Computed values

At the DFT (PBEsol) level, C15 CaPt2 shows a formation energy from the elements of -0.92 eV per atom.
According to PET-OMAD-S (machine-learned potential), Rb6Te2Se [Immm] has a formation energy from the elements of -1.00 eV per atom.
According to DFT (PBEsol), cubic CsSrCl3 [Pm-3m] has a formation energy from the elements of -2.33 eV per atom.
According to DFT (PBE), La4Sb3P [Pm-3m] has a formation energy from the elements of -1.28 eV per atom.
According to DFT (r2SCAN), Ti2NbCN2 [I4/mmm] has a formation energy from the elements of -1.49 eV per atom.
At the revTPSS level, B2NP [P3m1] (remark: doubtful: it includes the strain energy of another functional's geometry) shows a formation energy from the elements of -0.22 eV per atom.
According to DFT (PBEsol), RbBiS2 [R-3m] has a formation energy from the elements of -0.81 eV per atom.
At the MACE-MPA-0 (machine-learned potential) level, Pd2BC2 [I4/mmm] shows a formation energy from the elements of 0.77 eV per atom.
At the DFT (PBE) level, La3LuS4 [Pm-3m] shows a formation energy from the elements of -2.02 eV per atom.
According to DFT (PBE), HfMoTi2N4 [P4mm] (remark: doubtful: it includes the strain energy of another functional's geometry) has a formation energy from the elements of -1.32 eV per atom.
At the DFT (PBEsol) level, defect chalcopyrite CdGa2S4 [I-4] shows a formation energy from the elements of -0.70 eV per atom.
At the DFT-LDA level, TiAg3 [P4/mmm] (remark: doubtful: it includes the strain energy of another functional's geometry) shows a formation energy from the elements of 0.04 eV per atom.
According to DFT (r2SCAN), Ta2HfC3 [I4/mmm] has a formation energy from the elements of -0.89 eV per atom.
In experiments on TiSi (Pnma), the formation enthalpy is -145 kJ/mol (direct reaction calorimetry). According to DFT (PBE), TiSi [Fm-3m] has a formation energy from the elements of -0.44 eV per atom.
According to r2SCAN+rVV10, α-LiFeO2-type LiInO2 (remark: doubtful: it includes the strain energy of another functional's geometry) has a formation energy from the elements of -2.04 eV per atom.
At the DFT (r2SCAN) level, AlHfC2 [P-6m2] shows a formation energy from the elements of -0.15 eV per atom.
At the DFT (PBEsol) level, Ga3N2P [Imm2] shows a formation energy from the elements of -0.39 eV per atom.
As measured, V3Sn (Pm-3n) has a formation enthalpy of -66.9 kJ/mol (cubic, 298 K). At the MACE-MPA-0 (machine-learned potential) level, A15 V3Sn [Pm-3n] shows a formation energy from the elements of -0.06 eV per atom.
At the PET-OMat-S (machine-learned potential) level, WRuRhAl [P4mm] shows a formation energy from the elements of -0.48 eV per atom.
According to DFT (r2SCAN), WSiC2 [P-4m2] has a formation energy from the elements of 0.42 eV per atom.
At the PET-OMAD-S (machine-learned potential) level, Mg4Ag4Bi3Sb [P-43m] shows a formation energy from the elements of -0.17 eV per atom.
At the DFT (r2SCAN) level, HfTiN2 [P4/nmm] (remark: doubtful: it includes the strain energy of another functional's geometry) shows a formation energy from the elements of -1.96 eV per atom.
According to DFT-LDA, ScInN2 [P3m1] (remark: doubtful: it includes the strain energy of another functional's geometry) has a formation energy from the elements of -1.08 eV per atom.
At the DFT (PBEsol) level, HfZrC2 [I41/amd] shows a formation energy from the elements of -0.97 eV per atom.
At the PET-MAD-S 1.6 (machine-learned potential) level, RuAl6 [R-3] shows a formation energy from the elements of -0.32 eV per atom.
At the DFT (PBEsol) level, MoAl2 [P6/mmm] shows a formation energy from the elements of -0.13 eV per atom.
According to optB88-vdW, Y3LuPt4Sb4 [P-43m] (remark: doubtful: it includes the strain energy of another functional's geometry) has a formation energy from the elements of -1.15 eV per atom.
According to DFT (r2SCAN), Ti3SiCN3 [P4mm] has a formation energy from the elements of -1.23 eV per atom.
At the DFT (PBEsol) level, CSi5 [I-4m2] shows a formation energy from the elements of 0.23 eV per atom.
At the DFT (r2SCAN) level, Au2SnIn [P3m1] shows a formation energy from the elements of -0.04 eV per atom.
According to DFT (PBEsol), TaVC2 [P-3m1] has a formation energy from the elements of -0.25 eV per atom.
According to DFT (r2SCAN), W2MoN3 [P-6m2] has a formation energy from the elements of -0.26 eV per atom.